Computed values

When the (010) facet of K2AgTaS4 [#70] (13.5-Å-thick slab) is calculated with LDA, the ionization energy is 5.13 eV. We ran WC on the (11-20) facet of 2H-SiC (slab thickness 4.6 Å, H-passivated) and found that its ionization energy is 5.49 eV. We ran PBE+D3(BJ) on Sb substituting for As (Sb_As) in ordered AlP0.75As0.25 [#160] (1/4 substitution) and found that its substitutional energy is 1.18 eV. We ran r²SCAN on Zn substituting for Al (Zn_Al) (next to 3 As and 1 P) in ordered AlP0.5As0.5 [#160] (1/16 substitution) (remark: doubtful: the moment doesn't fit the electron count, so bands are partly filled on this k-mesh) and found that its total spin magnetic moment of the cell is 0.555 μ_B and its largest atomic spin magnetic moment is 0.073 μ_B. We ran PBE on the (100) facet of ordered MnSi0.5Ge0.5 [#4] (4.6-Å-thick slab) and found that its electronic DOS in a window of about ±0.2 eV centered on the Fermi energy is 0.658 states/eV per atom, its spin polarisation in the vicinity of the Fermi level is -18.56 % and its largest atomic spin magnetic moment is 2.890 μ_B. We ran PET-MAD-S 1.6 (machine-learned potential) on InGa3Al2P2As4 [#6] and found that its modulus of rigidity (Hill average) is 39.67 GPa, its modulus of elasticity (Hill average) is 99.37 GPa, its maximum zone-centre phonon frequency ω_max of the modelled cell is 415.3 cm^-1 and its enthalpy of mixing ΔH_mix from the Pm end members Ga2AlPAs2 and In2AlPAs2 is -0.423 meV atom⁻¹. We ran PBE+D3(BJ) on CdI2-type MgCl2 and found that its V/N is 22.1 A^3/atom. Measurements on it find a volume of 22.68 Å³/atom (diffraction). We ran r²SCAN on the (11-20) facet of HfTaC2 [#166] (4.8-Å-thick slab) (remark: doubtful: it includes the strain energy of another functional's geometry) and found that its surface energy is 3.86 J m-2. We ran PBE on Ge substituting for N in Ca2NCl [R-3m] (1 in 7) and found that its total spin magnetic moment of the cell is 1 μ_B and its largest atomic spin magnetic moment is 0.284 μ_B. When Al substituting for Si (Al_Si) in Cs2SiSe4 [#2] (1/4 substitution) is calculated with PET-MAD-S 1.6 (machine-learned potential), the substitutional energy is -0.33 eV. We ran LAK on the (111) facet of SnF2 [#225] (13.4-Å-thick slab) and found that its ionization energy is 5.66 eV. We ran PBE on the (110) surface of RuRhCo2 [P4/mmm] (7.4 Å film) and found that its surface energy is 2.53 J m-2. When As substituting for Si (As_Si) in CaPd2Si2 [#139] (1/10 substitution) is calculated with r²SCAN, the cell length a is 4.211 angstrom, the unit cell dimension c is 9.898 angstrom, the avg. dopant–NN distance (5 neighbors) is 2.563 angstrom and the per-atom volume change ΔV/V_0 is 0.859 %. We ran PBE+D3(BJ) on a sheet of Cu2WS4 [P-42m] (1 layer) and found that its calculated band gap E_g is 1.61 eV. As measured, Cu2WS4 (I-42m) has an optical gap of 2.1 eV (roughly, at an unstated temperature, by diffuse reflectance, on a powder). We ran PBE+D3(BJ) on the (11-20) facet of ordered Sn0.25Ge0.75 [#160] (slab thickness 4.2 Å, H-passivated) and found that its E_vac − E_CBM is 3.05 eV. We ran r2SCAN+D3(BJ)-ATM on a two-dimensional crystal of Hf2ZrSe6 [#162] (4 monolayers) and found that its calculated direct band gap is 1.546 eV. When ordered Cd0.5Hg0.5Te [#8] is calculated with SevenNet-0+D3(BJ) (machine-learned potential), the V/N is 35.0 A^3/atom. When neutral S on the Se site (S_Se) (site 2 of 2) in ordered GeS0.5Se1.5 [#5] (48-atom host supercell) is calculated with PBEsol, the calculated largest spacing between adjacent energy levels near the Fermi level is 1.790 eV and the calculated HOMO-LUMO energy gap ΔE_HL is 1.790 eV. When the (10-10) facet of LaPtIn [#189] (19.8-Å-thick slab) is calculated with PBEsol, the work function φ is 2.95 eV. When the (0001) surface of Y2O3 [R-3c] (12.7 Å film) is calculated with HSE06@PBE, the E_vac − E_CBM is 0.96 eV. In the lab, Y2O3 (Ia-3) shows an electron affinity of 1.84 eV. We ran PBE+D3(BJ) on Bi substituting for S (Bi_S) in berndtite (SnS2) [#164] (1/18 substitution) and found that its cell length a is 3.688 angstrom, its unit cell dimension c is 5.856 angstrom, its avg. dopant–NN distance (3 neighbors) is 3.000 angstrom and its per-atom volume change ΔV/V_0 is 2.495 %. When HfTiNb2O8 [#21] is calculated with PBE, the density ρ is 5.652 g/cm3, the average nearest-neighbor distance ⟨d_NN⟩ is 2.025 angstrom, the cell length a is 5.602 angstrom, the b is 10.11 angstrom, the unit cell dimension c is 5.605 angstrom and the mean nearest-neighbour (NN) distance of titanium for a coordination number of 6 is 2.040 angstrom. When a two-dimensional crystal of MoCrO5S [#6] (1L) is calculated with PBE+D3(BJ) (remark: doubtful), the formation energy from the elements is -1.45 eV atom⁻¹. We ran rev-vdW-DF2 on ZrPtS2Se2 [#6] and found that its calculated direct band gap is 0.601 eV.